DFT results

r2SCAN predicts that a (010)-oriented monoclinic hafnium titanium nitride HfTi5N5 surface in C2/m, #12 has a surface energy of 1.63 J/m2.
Boltzmann equation in r2SCAN, with Cu's mass set to 107.9 gives AgCuInGaTe4 in I-4 (temperature: 300, grain: 50, mass of: Cu, mass: 107.9) a mean lattice thermal conductivity at 300 K by the Boltzmann equation in r2SCAN, with one element's mass changed of 3.39 W/(m K), a lattice thermal conductivity in its best direction at 300 K by the Boltzmann equation in r2SCAN, with one element's mass changed of 3.49 W/(m K), a lattice thermal conductivity in its worst direction at 300 K by the Boltzmann equation in r2SCAN, with one element's mass changed of 3.21 W/(m K), a ratio of the best direction's lattice thermal conductivity to the worst's at 300 K by the Boltzmann equation in r2SCAN, with one element's mass changed of 1.08, a mean lattice thermal conductivity with one isotope of each element at 300 K by the Boltzmann equation in r2SCAN, with one element's mass changed of 3.41 W/(m K) and a mean width of the phonons, as a share of their frequency, at 300 K by the Boltzmann equation in r2SCAN, with one element's mass changed of 2.58 %.
r2SCAN gives a (100)-oriented orthorhombic Sr-Pd-In compound SrPdIn surface in Pnma, #62 a work function of 2.42 eV.
r2SCAN gives orthorhombic Ca2Si in Pnma a lattice thermal conductivity along a at 300 K by the Boltzmann equation in r2SCAN of 2.22 W/(m K), a lattice thermal conductivity along b at 300 K by the Boltzmann equation in r2SCAN of 2.54 W/(m K), a lattice thermal conductivity along c at 300 K by the Boltzmann equation in r2SCAN of 2.50 W/(m K), a free path beyond which half of the heat is carried at 300 K by the Boltzmann equation in r2SCAN of 12.4 nm, a mean lattice thermal conductivity with one isotope of each element at 300 K by the Boltzmann equation in r2SCAN of 2.44 W/(m K) and a share of the heat-carrying phonons' scattering that is by four-phonon collisions at 300 K by the Boltzmann equation in r2SCAN of 7.3 %.
r2SCAN+rVV10 predicts that the (01-2) surface of TeSe3O in P1 (remark: may be polar) has a surface energy of 0.37 J/m2.
r2SCAN predicts that tetragonal Bi2OSe2 in P4/nmm, #129 (temperature: 600, carriers: electrons, doping: 19) has a ratio of the best axis's peak power factor with electrons at 600 K by AMSET to the worst axis's at that doping of 350.1, a peak figure of merit with electrons at 600 K for an assumed lattice of 0.68, an electrons' deformation potential of 5.4 eV and an electronic permittivity, as AMSET was given it of 16.7.
r2SCAN, quasi-harmonic to first order gives hexagonal titanium tantalum boride TiTa3B8 in P6/mmm, #191 a mean linear thermal expansion at 300 K by r2SCAN of 6.3 10⁻⁶/K, a mean linear thermal expansion from 300 to 1000 K by r2SCAN of 8.01 10⁻⁶/K, a mean Grüneisen parameter at 300 K by r2SCAN of 1.83 and a thermal pressure coefficient at 300 K by r2SCAN of 5.47 MPa/K.
r2SCAN predicts that trigonal indium tin telluride InSn2Te3 in P-3m1, #164 has a formation energy of -0.29 eV/atom.
r2SCAN gives the (100) surface of Ca5Cu2 in C2/c a surface energy of 0.59 J/m2.
r2SCAN+rVV10 gives orthorhombic Cu3TaTe2Se2 in Cmm2, #35 a theoretical Kane energy of the transition across the least direct gap of 0.05 eV.
TASK predicts that rhombohedral Sr3GeN3 in R-3, #148 has a theoretical excess of the least direct gap over the band gap in TASK of 0.46 eV.
r2SCAN predicts that monoclinic CdGa4As4S in Cm, #8 has a volume of 23.2 Å³/atom.
In the lab, Al2TiO5 (Cmcm) shows a thermal conductivity of 2 W/(m K). Boltzmann equation in r2SCAN gives beta-Al2TiO5 a share of the lattice thermal conductivity that is tunnelling between modes at 300 K by the Boltzmann equation in r2SCAN of 6.80 %, a ratio of the best direction's lattice thermal conductivity to the worst's at 300 K by the Boltzmann equation in r2SCAN of 1.17, a lattice thermal conductivity in its worst direction at 300 K by the Boltzmann equation in r2SCAN of 11.27 W/(m K), a mean width of the phonons, as a share of their frequency, at 300 K by the Boltzmann equation in r2SCAN of 2.40 %, a mean lattice thermal conductivity at 300 K by the Boltzmann equation in r2SCAN of 12.29 W/(m K) and a mean lattice thermal conductivity in r2SCAN at 300 K in grains of 20 nm of 4.68 W/(m K).
r2SCAN predicts that CaFe2O4-type NaRh2O4 (remark: the magnetic order is undecided) has a largest atomic moment of 0.27 μB, a magnetisation of 0.16 T, a size of the spin polarisation at Fermi level of 44 % and a lead of parallel spins over the best other order of 2 meV per magnetic atom.
the Boltzmann equation for a metal (r2SCAN, scaled by Ziman's formula, with PBEsol's spin-orbit correction) gives rhombohedral Sc2SbS in R-3m, #166 (spin-orbit: if heavy) a phonon-limited resistivity at 77 K by Ziman's formula in r2SCAN, with any correction for spin-orbit coupling of 5.34 μΩ cm.
r2SCAN predicts that triclinic strontium aluminum nitride Sr3Al3N5 in P-1, #2 has a lattice thermal conductivity along a at 300 K by the Boltzmann equation in r2SCAN of 5.51 W/(m K), a lattice thermal conductivity along b at 300 K by the Boltzmann equation in r2SCAN of 5.12 W/(m K), a lattice thermal conductivity along c at 300 K by the Boltzmann equation in r2SCAN of 5.98 W/(m K), a free path beyond which half of the heat is carried at 300 K by the Boltzmann equation in r2SCAN of 90.0 nm, a mean lattice thermal conductivity with one isotope of each element at 300 K by the Boltzmann equation in r2SCAN of 5.40 W/(m K) and a share of the heat-carrying phonons' scattering that is by four-phonon collisions at 300 K by the Boltzmann equation in r2SCAN of 6.2 %.
HSE06 gives Sr2AuBi in Fm-3m a theoretical band gap of 0.65 eV.
r2SCAN, intrinsic part, bands filled at 300 K predicts that hexagonal ReB2 has a spin Hall conductivity in r2SCAN with the spin along its own flow of 64 ħ/e S/cm and a spin Hall conductivity in r2SCAN of 95 ħ/e S/cm.
r2SCAN+D4 predicts that orthorhombic Ti-W compound TiW5 in Cmmm, #65 has a shear modulus of 113 GPa and a Young's modulus of 300 GPa.
isotropic Eliashberg theory in r2SCAN predicts that orthorhombic Th-Pt-Al compound Th2Pt3Al5 in Cmc2_1, #36 has a superconducting temperature by isotropic Eliashberg theory in r2SCAN of 0.0 K.
r2SCAN predicts that a (210)-oriented tetragonal Ta-Ga-Sn compound Ta5GaSn2 surface in I4/mcm, #140 has a surface energy of 2.10 J/m2.
HSE06 gives trigonal lithium cadmium oxide Li2CdO2 in P-3m1, #164 a volume of 10.1 Å³/atom.
r2SCAN+rVV10 predicts that tetragonal LaVO4 in I4_1/amd, #141 has a magnetic moment of 0.00 μB/atom.
r2SCAN gives monoclinic tantalum niobium molybdenum telluride Ta2NbMoTe8 in Pm, #6 a width of the hyperbolic range of photon energy of 0.00 eV, a chroma C* of 3, a lightness L* of 68, a redness a* of 3, a yellowness b* of -1 and a least plasma energy over polarisations of 1.46 eV.
Experimentally, AlAs (F-43m) has a volume of 22.67 Å³/atom (diffraction). HSE06 predicts that the aluminum arsenide AlAs has a volume of 23.0 Å³/atom.
r2SCAN gives orthorhombic BaSi6ON8 in Imm2, #44 a bulk modulus of 180 GPa.
a photodiode's simulation (drift-diffusion, with HSE06's gap and carriers and r2SCAN+rVV10's spectrum) predicts that InSb3Te6 in P21/m has a photodiode bandwidth of 5.15 GHz, a bandwidth-efficiency product of 5.14 GHz, a saturation current density of 651.5 A/cm² and a quantum efficiency at 980 nm of 100 %.
r2SCAN gives hexagonal Ca-Hg compound CaHg3 in P6_3/mmc, #194 a magnetic moment of 0.00 μB/atom.
r2SCAN+rVV10 predicts that CuIn2PS2 in I-4m2 has a lattice thermal conductivity in its best direction at 300 K by the Boltzmann equation in r2SCAN of 9.91 W/(m K).
r2SCAN+U predicts that trigonal bismuth iron oxide Bi2FeO6 in P321, #150 has a density of 8.14 g/cm³, an energy above competing phases of 42 meV/atom and a states at Fermi level of 0.19 per eV per atom.
r2SCAN predicts that orthorhombic LiGaSe2 has a formation energy of -1.06 eV/atom.
Boltzmann equation in the hybrid HSE06 predicts that orthorhombic CaSi2O5 in Pbam, #55 has a share of the lattice thermal conductivity that is tunnelling between modes at 300 K by the Boltzmann equation in HSE06 of 4.90 %, a ratio of the best direction's lattice thermal conductivity to the worst's at 300 K by the Boltzmann equation in HSE06 of 1.60, a lattice thermal conductivity in its worst direction at 300 K by the Boltzmann equation in HSE06 of 11.96 W/(m K), a mean width of the phonons, as a share of their frequency, at 300 K by the Boltzmann equation in HSE06 of 0.96 % and a mean lattice thermal conductivity in HSE06 at 300 K of 15.27 W/(m K).